Calculated properties

[PW91] body-centered cubic strontium: computed energy gap = 0.00 eV [experiment: Sr (Fm-3m): band gap 0 eV (a metal, no gap)]
[PBE] RuV2W (Fm-3m): computed energy gap = 0.00 eV
[r2SCANh] 2H-YCuO2 (P63/mmc): computed energy gap = 3.75 eV [experiment: YCuO2 (phase not stated): optical gap 3.5 eV]
[HSE06@PBE] ordered Ga0.5Al0.5N (R3m), +1% uniaxial strain along [1-100]: computed energy gap = 3.93 eV
[PBEsol] Li2O (Fm-3m), +1% biaxial strain in the (001) plane: computed energy gap = 4.81 eV [experiment: unstrained Li2O (Fm-3m): optical gap 6.6 eV (optical absorption)]
[GW (G₀W₀@PBE)] hexagonal diamond elemental silicon (P63/mmc), +1.5% biaxial strain in the (10-10) plane: computed energy gap = 0.80 eV [experiment: unstrained Si (4-layer polytype, P63/mmc): band gap 1.2 eV (optical transmission)]
[GW (G₀W₀@PBE)] zinc-blende AlAs (F-43m), +1% uniaxial strain along [111]: computed energy gap = 1.98 eV [experiment: unstrained AlAs (F-43m): band gap 2.16 eV (298 K)]
[PBEsol] SrAgTeF (P4/nmm), on the lattice of BaAgTeF: computed energy gap = 1.05 eV